Q: What does GW (G0W0 from PBE) give for ScAlN$_{2}$ in P-4m2, #115 (at the lattice parameters of GaAlN$_{2}$)?
A: The calculated smallest valence-to-conduction band gap at the same k-point is 4.229 eV.

Q: What does DFT-LDA give for CdZnS$_{2}$ in R3m, #160?
A: The calculated smallest valence-to-conduction band gap at the same k-point is 1.245 eV.

Q: What does rSCAN give for B1 RbF?
A: The calculated smallest valence-to-conduction band gap at the same k-point is 6.464 eV.
Experiment gives it a band gap of 10.4 eV.

Q: What does DFT (PBEsol) give for BeSO4 in I-4?
A: The calculated smallest valence-to-conduction band gap at the same k-point is 7.160 eV.

Q: What does HSE03 give for ZB GaAs?
A: The calculated smallest valence-to-conduction band gap at the same k-point is 1.242 eV.
Measurements on it find a band gap of 1.42 eV (zincblende, 300 K, spectroscopic ellipsometry).

Task: estimate the r2SCAN meta-GGA result for cubic AlP ([111] axis strained by +2%, remaining dimensions unchanged).
Answer: calculated smallest valence-to-conduction band gap at the same k-point 3.659 eV
Experimentally, unstrained AlP (F-43m) has a smallest direct gap of 3.62 eV (experimental value from Madelung's handbook).

Q: What does HSE03 give for AlB$_{2}$N$_{2}$P in P3m1, #156?
A: The calculated smallest valence-to-conduction band gap at the same k-point is 2.211 eV.

Q: What does HSE06@PBE give for K2S in Fm-3m (at 1.5 GPa)?
A: The calculated smallest valence-to-conduction band gap at the same k-point is 3.865 eV.

Q: What does HSE06 hybrid DFT give for half-Heusler ScNiSb in F-43m, #216?
A: The calculated smallest valence-to-conduction band gap at the same k-point is 1.667 eV.

Task: estimate the PW91 result for Föppl-structure LiO (6 GPa).
Answer: calculated smallest valence-to-conduction band gap at the same k-point 2.335 eV
Experiment gives LiO (P63/mmc) at ambient pressure an optical gap of 3.0 eV (powder, 295 K, UV/Vis diffuse reflectance).

Q: What does WC give for Sc2GaN3 in Immm?
A: The calculated smallest valence-to-conduction band gap at the same k-point is 1.684 eV.

Task: estimate the GW (G0W0 from PBE) result for BaSe$_{3}$ in P-42$_{1}$m, #113.
Answer: calculated smallest valence-to-conduction band gap at the same k-point 1.966 eV
Measurements on it find a smallest direct gap of 1.7 eV (powder, optical absorption edge).

Q: What does HSE06@PBE give for antifluorite Li$_{2}$S in Fm-3m, #225 ((111)-plane biaxial strain: -1.2%)?
A: The calculated smallest valence-to-conduction band gap at the same k-point is 5.478 eV.

Q: What does PBE+D3 give for LiC in Immm (at 2 GPa)?
A: The calculated smallest valence-to-conduction band gap at the same k-point is 3.069 eV.

Q: What does DFT-LDA give for chalcopyrite LiGaTe$_{2}$ in I-42d, #122?
A: The calculated smallest valence-to-conduction band gap at the same k-point is 1.806 eV.
As measured, LiGaTe2 (I-42d) has a band gap of 2.31 eV (chalcopyrite).

Q: What does DFT (PBEsol) give for hexagonal CdTe?
A: The calculated smallest valence-to-conduction band gap at the same k-point is 0.660 eV.
In the lab, CdTe (P63mc) shows a band gap of 1.47 eV (film, UV-Vis absorption).

Q: What does B3LYP give for ScAgSe2 in P-3m1 (+1.5% biaxial strain in the (0001) plane, other dimensions held)?
A: The calculated smallest valence-to-conduction band gap at the same k-point is 2.328 eV.

Task: estimate the PBE0 result for Ge$_{5}$Si in P3m1, #156 ((11-20)-plane biaxial strain: +0.75%).
Answer: calculated smallest valence-to-conduction band gap at the same k-point 1.653 eV

Q: What does DFT (PBEsol) give for rock-salt BaSe in Fm-3m, #225 (uniaxial [110] strain of -0.5%)?
A: The calculated smallest valence-to-conduction band gap at the same k-point is 2.006 eV.
In the lab, unstrained BaSe (NaCl structure, Fm-3m) shows a smallest direct gap of 3.66 eV (2 K, at X).

Task: estimate the HSE06@PBE result for K$_{4}$ZnAs$_{2}$ in R-3m, #166 ((0001)-plane biaxial strain: -1%).
Answer: calculated smallest valence-to-conduction band gap at the same k-point 1.486 eV

Q: What does DFT (PBEsol) give for ScAlNAs in P3m1, #156?
A: The calculated smallest valence-to-conduction band gap at the same k-point is 1.626 eV.

Q: What does HSE06@PBE give for AlB$_{2}$N$_{3}$ in I-4m2, #119 ((100)-plane biaxial strain: +1%)?
A: The calculated smallest valence-to-conduction band gap at the same k-point is 4.933 eV.

Task: estimate the HSE06@PBE result for YAlN$_{2}$ in P3m1, #156 (3 GPa).
Answer: calculated smallest valence-to-conduction band gap at the same k-point 3.729 eV

Task: estimate the DFT-LDA result for hexagonal ZnS (uniaxial [0001] strain of +1%).
Answer: calculated smallest valence-to-conduction band gap at the same k-point 1.990 eV
Measurements on unstrained ZnS (2H, P63mc) find a band gap of 3.91 eV (2 K, gap at Gamma).

Q: What does r²SCAN0 give for geikielite (MgTiO$_{3}$) in R-3, #148?
A: The calculated smallest valence-to-conduction band gap at the same k-point is 6.442 eV.
In experiments on it, the band gap is 3.7 eV (geikielite).

Q: What does DFT-LDA give for BaO in Fm-3m (on the lattice of SrO)?
A: The calculated smallest valence-to-conduction band gap at the same k-point is 0.783 eV.
Experiment gives unstrained BaO (NaCl type, Fm-3m) a smallest direct gap of 3.98 eV (single crystal, 2 K, direct gap at X point).

Q: What does HSE06 hybrid DFT give for MgZnTe$_{2}$ in P-4m2, #115 ((001)-plane biaxial strain: +0.5%)?
A: The calculated smallest valence-to-conduction band gap at the same k-point is 2.474 eV.

Q: What does r2SCAN meta-GGA give for wurtzite GaN (4 GPa)?
A: The calculated smallest valence-to-conduction band gap at the same k-point is 2.674 eV.
Measurements on GaN (P63mc) at ambient pressure find a band gap of 3.34 eV.

Task: estimate the HSE06@PBE result for C in Fd-3m, #227 (4 GPa).
Answer: calculated smallest valence-to-conduction band gap at the same k-point 6.981 eV
Measurements on C (Fd-3m) at ambient pressure find a smallest direct gap of 7.3 eV (ultraviolet reflectance with Kramers-Kronig analysis).

Q: What does PBEsol+D3(BJ) give for c-BP ([110] axis strained by -1.5%, remaining dimensions unchanged)?
A: The calculated smallest valence-to-conduction band gap at the same k-point is 3.190 eV.
As measured, BP (F-43m) has a smallest direct gap of 4.25 eV (film, photo- and electroreflectance).

Q: What does GW (G0W0 from PBE) give for KNa$_{2}$Sb in Fm-3m, #225 (1.5 GPa)?
A: The calculated smallest valence-to-conduction band gap at the same k-point is 1.954 eV.
As measured, KNa2Sb (cubic, AlCu2Mn type, Fm-3m) has a band gap of 1.0 eV (p-type).

Task: estimate the GW (G0W0 from PBE) result for rutile-type ZnF$_{2}$ (3 GPa).
Answer: calculated smallest valence-to-conduction band gap at the same k-point 6.948 eV
As measured, ZnF2 (P42/mnm) at ambient pressure has a band gap of 7.0 eV.